First-principles data

cubic HfPtNiZn (#216) was studied in MACE-MPA-0 (machine-learned potential), where its ΔHf equals -0.67 eV atom⁻¹.
Ba2TiSnO6 (Fm-3m) was studied in r²SCAN, where its ΔHf equals -2.98 eV atom⁻¹.
trigonal chromium selenide bromide (#156) was studied in rVV10, where its ΔHf equals -0.75 eV atom⁻¹.
Within r²SCAN, tetragonal Sc₄SiTe₃ (#139) is found to have a ΔHf of -1.21 eV atom⁻¹.
Within LAK, orthorhombic TaIr (#51) (remark: doubtful: it includes the strain energy of another functional's geometry) is found to have a ΔHf of -0.68 eV atom⁻¹.
Within PBEsol, orthorhombic InGaAlSb₃ (#38) is found to have a ΔHf of 0.02 eV atom⁻¹.
Within OFR2, cubic niobium-three-tin is found to have a ΔHf of -0.21 eV atom⁻¹. Measurements on NbSn0.3333 (alloy, Pm-3n) find a formation enthalpy of -21.59 kJ/mol, or -0.1678 eV/atom (298 K, Knudsen effusion mass spectrometry at high temperature).
Sc4Te3SeCl4 (Fmm2) was studied in r2SCAN+D3(BJ), where its ΔHf equals -1.94 eV atom⁻¹.
Within AM05, monoclinic Zr₃Pd₃PtAs₄ (#8) (remark: doubtful: it includes the strain energy of another functional's geometry) is found to have a ΔHf of -0.72 eV atom⁻¹.
monoclinic PbSnS₂ (#12) was studied in r2SCAN+SOC (remark: doubtful: it includes the strain energy of another functional's geometry), where its ΔHf equals -0.48 eV atom⁻¹.
trigonal RbNaPb₂As₂ (#156) was studied in r²SCAN, where its ΔHf equals -0.43 eV atom⁻¹.
Within r²SCAN, monoclinic In₃Ti₂SnO₆ (#12) is found to have a ΔHf of -1.63 eV atom⁻¹.
monoclinic ZrSeTe (#11) was studied in MACE-MPA-0 (machine-learned potential) (remark: doubtful: it includes the strain energy of another functional's geometry), where its ΔHf equals -1.12 eV atom⁻¹.
hexagonal TaWS₂Te₂ (#187) was studied in r2SCAN+D3(BJ), where its ΔHf equals -0.67 eV atom⁻¹.
Within r²SCAN, orthorhombic Ti₂W₂CrMoCo₁₀ (#44) (remark: doubtful: it includes the strain energy of another functional's geometry) is found to have a ΔHf of 0.08 eV atom⁻¹.
tetragonal ScMn₄P₂ (#136) was studied in r2SCAN-L (remark: doubtful: it includes the strain energy of another functional's geometry), where its ΔHf equals -0.66 eV atom⁻¹.
monoclinic Ag₂Se₃STa₂O₁₄ (#6) was studied in rev-vdW-DF2, where its ΔHf equals -1.52 eV atom⁻¹.
tetragonal Pd₂₀Ag₃Au (#139) was studied in PBEsol, where its ΔHf equals -0.01 eV atom⁻¹.
trigonal Cu₆Ru₆NbIr₃ (#156) was studied in PBEsol, where its ΔHf equals 0.09 eV atom⁻¹.
Within MACE-MPA-0 (machine-learned potential), trigonal ordered Ta₀.₅Nb₀.₅W₂ (#164) is found to have a ΔHf of -0.07 eV atom⁻¹.
KInCl3 (R-3) was studied in r²SCAN, where its ΔHf equals -1.67 eV atom⁻¹.
Within r²SCAN, monoclinic ordered In₀.₂Al₀.₈P (#8) is found to have a ΔHf of -0.67 eV atom⁻¹.
cubic RbBaRhF₆ (#216) was studied in rVV10 (remark: doubtful: it includes the strain energy of another functional's geometry), where its ΔHf equals -2.82 eV atom⁻¹.
monoclinic Mg₂Sn₃O₈ (#12) was studied in MACE-MPA-0+D3(BJ) (machine-learned potential), where its ΔHf equals -2.18 eV atom⁻¹.